With PBE+D3(BJ), we obtain for a sheet of In3GaSe3S (Cm) (1 layer) a formation energy per atom of -0.47 eV atom⁻¹. With PBE+D3(BJ), we obtain for a two-dimensional crystal of 1T'-molybdenum ditelluride (2L) a cleavage energy of 0.61 J/m2. With optB88-vdW, we obtain for Ni₃P₂Cl₂ (C2/m, No. 12) a DOS near EF (about ±0.2 eV) of 0.472 states/eV per atom. Calculations on the (110) facet of CsCl-type HfCo (slab thickness = 6.7 Å) with PBE (remark: doubtful) yield a magnetic moment of 0.00 μ_B/atom. Measurements on ZrO2 (P42/nmc) find a = 5.11 Å (tetragonal, face-centred fluorite-type cell) and a density of 6.09 g/cm³ (tetragonal, ceramic, Y2O3-stabilised). With PBE, we obtain for tetragonal zirconium oxide a lattice constant a of 3.611 Å, a c-axis lattice parameter of 5.266 Å, a density of 5.960 g/cm3, a mean nearest-neighbour distance of 2.072 Å and a shortest interatomic contact of 2.072 Å. With PBEsol, we obtain for substitutional lead on the indium site (site 1 of 4) in Au₂In₂SnSb (Pmm2, No. 25) (1 in every 8 substituted) a substitution energy E_sub of 0.28 eV. Calculations on a thin film exposing the (112̄0) face of tantalum mononitride (~9 Å thick) with RPBE yield an electron work function of 4.32 eV. As measured, SnSe2 (P-3m1) has a formation enthalpy of -124.7 kJ/mol (298 K). With PBE+D3(BJ), we obtain for 1T-SnSe2 (P-3m1) a formation energy per atom of -0.36 eV atom⁻¹. With MACE-MPA-0 (machine-learned potential), we obtain for zinc tin nitride (R3m, No. 160) a cell volume per atom of 14.1 Å³ per atom. With SevenNet-0 (machine-learned potential), we obtain for the (100) facet of Zr₂N (P4₂/mnm, No. 136) (slab thickness = 10.7 Å) a surface energy σ of 1.70 J/m2. With PBEsol, we obtain for substitutional germanium on the thallium site (site 5 of 5) in Li₆CdTl₅ (P3m1, No. 156) (1 in every 15 substituted) a substitution energy E_sub of 0.08 eV. As measured, PbS (Fm-3m) has a bulk modulus of 58.6 GPa (galena, single crystal, 298 K, adiabatic). With WC, we obtain for galena (lead sulphide) (Fm3̄m, No. 225) an incompressibility of 59 GPa. With PBEsol+D3(BJ), we obtain for the (010) facet of gamma-aluminium hydride (slab thickness = 3.7 Å) a conduction band minimum below the vacuum level of 3.06 eV. Calculations on CaPb₃I₈ (P3̄m1, No. 164) with r2SCAN+rVV10 yield an electron effective mass m* of 0.44 mₑ. With SevenNet-0 (machine-learned potential), we obtain for Na2FeCdAs2 (P-4m2) (remark: without LO-TO splitting) a highest optical phonon frequency at Γ of 175 cm^-1. When Ga2O3 (alpha, corundum, R-3c) is measured, the static permittivity is 18.01 (film, along c, 300 K, infrared ellipsometry with LST relation). With PBEsol, we obtain for alpha-gallia (R3̄c, No. 167) a static k value of 15.0. Calculations on InGaAs₂ (C2, No. 5) with PBE yield a cell volume per atom of 26.6 Å³ per atom. With PET-OMat-S (machine-learned potential), we obtain for AlIn₂GaPAs₃ (Pm, No. 6) a formation energy per atom of -0.32 eV atom⁻¹. Calculations on a neutral vacant aluminum site in IrRhAl₂ (P4/mmm, No. 123) (32-atom host supercell, chemical potentials taken from the elemental phases) with PBEsol yield a defect formation enthalpy ΔHf of 2.36 eV. Calculations on substitutional niobium on the rhenium site in rhenium trioxide (P6₃22, No. 182) (25% Nb doping, +1.5% biaxial strain in the (0001) plane) with PBE yield a DOS near EF (about ±0.4 eV) of 0.257 states/eV per atom. With HSE06@PBE, we obtain for HZO (Pc, No. 7) a calculated band gap Eg of 5.98 eV. Calculations on a thin film exposing the (110) face of YSc₂N₃ (roughly 9 Å in thickness, a {100} face of the cubic parent, outermost yttrium substituted with indium) with r2SCAN0 yield a calculated band gap Eg of 2.48 eV. As measured, ZnO (P63mc) has a volume of 11.90 Å³/atom (298 K, diffraction). With vdW-DF-cx, we obtain for rock-salt zinc(II) oxide a cell volume per atom of 9.8 Å³ per atom. In the lab, CuAl0.5Ga0.5O2 (alloy, R-3m) shows a band gap of 2.84 eV (optical absorption). With r2SCAN+D3(BJ)-ATM, we obtain for Cu₂AlGaO₄ (P3̄m1, No. 164) a calculated band gap Eg of 1.75 eV.